PBEsol run on monoclinic ordered In0.4Ga0.6P0.8Sb0.2 (#8), -2.4% uniaxial strain along [010] finished: electron effective mass = 0.06 electron masses
mBEEF run on triclinic CuAlSSe (#1), P1 order with 58% unlike pairs (remark: doubtful: it includes the strain energy of another functional's geometry) finished: energy relative to the I212121 order = -0.246 meV/atom
MACE-MPA-0 (machine-learned potential) run on Fe5Ge7 (I4mm) finished: volume = 14.5 Å³ per atom
r2SCAN+SOC run on monoclinic Nb4Co3Ni3Cu2 (#6), +0.8% biaxial strain in the (001) plane finished: density of states within about 0.4 eV of the Fermi level = 1.200 states/eV per atom
LDA run on wilkmanite (trinickel tetraselenide) finished: density of states within about 0.2 eV of the Fermi level = 0.531 states/eV per atom
evGW@r2SCAN run on monoclinic ordered GaSe0.5S0.5 (#8), -1% uniaxial strain along [100] (remark: doubtful: the step to a band edge, which was taken from another method's bands, may not hold here) finished: computed band gap = 2.56 eV
HSE06 run on hexagonal Nb6CuAsP (#174) finished: density of states within about 0.2 eV of the Fermi level = 0.690 states/eV per atom
rVV10 run on monoclinic C24H28N2O4 (#15), at 2 GPa finished: electron effective mass = 1.46 electron masses
HSE06 run on orthorhombic Zr2Ni3 (#64) finished: lowest optical phonon at the zone centre (negative if imaginary) = 41.73 cm⁻¹
r2SCAN+D3(BJ) run on BiTe (Fm-3m), +1.5% biaxial strain in the (001) plane finished: density of states within about 0.2 eV of the Fermi level = 0.777 states/eV per atom, mean Fermi velocity = 11.77 10⁵ m/s, energy relative to the unstrained cell = 6.383 meV/atom, mean in-plane stress, positive in tension = 1.824 GPa
r2SCAN+rVV10 run on Sc2FeGaC (P4/mmm) finished: formation energy = -0.50 eV per atom
LDA run on L12 ZrIr3 (Pm-3m), at 2 GPa finished: elastic constant C44 = 233.5 GPa, Poisson's ratio (Hill average) = 0.269, longitudinal speed of sound in a polycrystal = 5.469 km/s, transverse speed of sound in a polycrystal = 3.075 km/s, elastic Debye temperature = 414.4 K
rVV10 run on triclinic C14N2H6SeS (#1), at 6 GPa (remark: doubtful: the cell isn't fully relaxed) finished: lowest optical phonon at the zone centre (negative if imaginary) = 64.30 cm⁻¹
HSE06 run on M-carbon (C) finished: computed band gap = 4.96 eV; vs expt.: C (diamond, Fd-3m): band gap = 5.5 eV (300 K)
r2SCAN run on GeSb3 (R-3m) finished: density = 6.232 g/cm³, mean distance to the nearest neighbour = 2.734 Å, lattice constant a = 8.305 Å, lattice constant c = 11.72 Å, mean distance from the Ge site to its 6 nearest neighbours = 3.108 Å
r2SCAN run on rhombohedral In4Al3N4Sb3 (#160) finished: density = 5.619 g/cm³, mean distance to the nearest neighbour = 2.211 Å, lattice constant a = 3.559 Å, lattice constant c = 77.70 Å, mean distance from the N site to its 4 nearest neighbours = 2.131 Å
r2SCAN run on MgZnO2 (Cm) finished: electron effective mass = 0.30 electron masses
r2SCAN run on tetragonal PtZn8 (#139), on the lattice of PtPd8 finished: density of states within about 0.2 eV of the Fermi level = 0.282 states/eV per atom
HSE06+D3 run on monoclinic TeAsI (#5) finished: volume = 33.3 Å³ per atom
LDA run on tetragonal PdMn (#123) finished: magnetic moment = 0.00 μB per atom
MS2 run on L21 CrCo2Ge, -4.5% biaxial strain in the (110) plane finished: density of states within about 0.2 eV of the Fermi level = 0.359 states/eV per atom, mean Fermi velocity = 3.489 10⁵ m/s, spin polarisation near the Fermi level = 99.85 %, largest spin moment on one atom = 1.976 μB, energy relative to the unstrained cell = 79.03 meV/atom, mean in-plane stress, positive in tension = -26.75 GPa
HSE06 run on TiNb2Pb (P42/mmc) finished: volume = 18.8 Å³ per atom
r2SCAN run on tetragonal Mg3Cu4Sn (#139) finished: volume = 15.5 Å³ per atom
AM05 run on NaCl-type cadmium selenide, +1.5% uniaxial strain along [001] finished: volume = 22.6 Å³ per atom; vs expt.: unstrained CdSe (P63mc): volume = 28.05 Å³/atom (diffraction)
vdW-DF2 run on rhombohedral ordered Mg0.5Zn0.5S0.5Se0.5 (#160) (remark: doubtful: it includes the strain energy of another functional's geometry) finished: formation energy = -1.18 eV per atom
HSE06 run on InAlTe2 (I4/mcm) (remark: doubtful: it includes the strain energy of another functional's geometry) finished: formation energy = -0.48 eV per atom
r2SCAN+rVV10 run on monoclinic Mo3SSe3Te2 (#8) finished: computed band gap = 0.00 eV
SOGGA11 run on hexagonal Zr6MnSn2 (#189), at 6 GPa finished: volume = 21.0 Å³ per atom
SevenNet-l3i5 (machine-learned potential) run on hexagonal manganese telluride (MnTe) (#194) (remark: not the ground state) finished: formation energy = -0.13 eV per atom; vs expt.: formation enthalpy = -109 kJ/mol (at 298 K, from electromotive forces at 300–450 K)
PBEsol run on rhombohedral CsCrTe2 (#160), +1% biaxial strain in the (0001) plane, other dimensions held finished: electron effective mass = 0.33 electron masses
LDA run on Ti2RuPt3Si4 (P-4m2), at 15 GPa finished: density of states within about 0.2 eV of the Fermi level = 0.393 states/eV per atom
LDA run on monoclinic SnPt2MoS8 (#10) finished: density of states within about 0.4 eV of the Fermi level = 0.311 states/eV per atom